Calculated properties

formula; space group; case; theory; remark; highest optical phonon frequency at Γ [cm⁻¹]; experimental value
WSSe; R3m; under biaxial strain of +1.5% in the (0001) plane; GFN1-xTB (tight binding); without LO-TO splitting; 411; WSSe (Janus 2H-type monolayer, P3m1): highest zone-centre phonon 420 cm⁻¹ (monolayer, 298 K, Raman)